First-principles data

formula	space group	system	method	remark	V/N [Å^3/atom]	lab value
B19 VPt	-	uniaxial strain ε = +1.2% along [100]	DFT (PBEsol)	-	13.9	unstrained VPt (P4/mmm): volume 14.08 Å³/atom (diffraction)
Rh$_4$Zn$_3$Sn	I4/mmm, #139	-	DFT (PBEsol)	-	13.9	-
ZrNi$_2$Zn$_3$	P6/mmm, #191	-	r2SCAN meta-GGA	-	14.0	-
C$_{12}$H$_{12}$N$_2$Te$_2$	P$\bar{1}$, #2	at 3 gigapascals	DFT-LDA	-	9.2	C12H12N2Te2 (P-1) at ambient pressure: volume 11.63 Å³/atom (93 K, diffraction)
COS	R3m, #160	-	rVV10	-	20.2	-
In$_4$Ga$_2$Se$_5$S	P3m1, #156	at 6 gigapascals	r2SCAN+D3(BJ)	-	23.9	-
La$_2$BiTe	Cmme, #67	biaxial ε$_∥$ = +1.5%, (001) plane	DFT (PBEsol)	-	34.6	-
C$_2$As$_2$F$_{12}$N$_2$Te$_4$	P2$_1$/c, #14	-	PET-MAD-S 1.6+D3(BJ) (machine-learned potential)	-	18.3	-
ZrGeO$_4$	I4$_1$/amd, #141	-	r2SCAN meta-GGA	-	11.8	ZrGeO4 (I41/a): volume 10.41 Å³/atom (diffraction)
C$_{28}$H$_{30}$O$_2$S$_2$	P$\bar{1}$, #2	at 2 gigapascals	rVV10	doubtful: the cell isn't fully relaxed	8.3	C28H30O2S2 (P-1) at ambient pressure: volume 9.95 Å³/atom (293 K, diffraction)
HfZrTiSiS8	I-4	-	AM05	-	18.7	-
anti-K2NiF4-type Ca$_4$Bi$_2$O	-	-	r2SCAN meta-GGA	-	26.6	-
Sc$_2$NbMo$_3$	R$\bar{3}$m, #166	-	r2SCAN meta-GGA	-	18.7	-
CuAlSiTe$_4$	I$\bar{4}$, #82	-	MACE-MPA-0 (machine-learned potential)	-	30.3	-
PtZn$_2$Ge	P6$_3$/mmc, #194	-	DFT (PBEsol)	-	15.7	-
Cd$_3$Zn$_2$Se$_3$Te$_2$	Cm, #8	uniaxial strain ε = -2.25% along [100]	Stillinger-Weber (force field)	-	27.6	-
SnPd$_2$Te$_3$Se$_3$	P3m1, #156	-	r2SCAN meta-GGA	-	25.1	-
Co$_3$Ni$_3$Ge$_2$Si$_4$	Pm, #6	at 8 gigapascals	DFT (PBEsol)	-	11.2	-
CuH$_4$WNTe$_4$	I$\bar{4}$, #82	-	r2SCAN+D3(BJ)	-	20.6	-
Fe$_5$Co$_2$Ni	R3m, #160	biaxial ε$_∥$ = +2.4%, (0001) plane	DFT (PBEsol)	-	11.4	-
SiBi4Se7	P-3m1	-3% biaxial strain in the (0001) plane	rVV10	-	27.7	-
IrPt2Ge4	C2/m	-	DFT (PBEsol)	-	16.7	-
Mn$_2$CrGaO$_6$	R3, #146	-	DFT (PBEsol)	-	9.7	-
ordered Mg$_{0.5}$Zn$_{0.5}$S	P$\bar{4}$m2, #115	biaxial ε$_∥$ = +0.75%, (001) plane	HSE06 hybrid DFT	-	21.4	-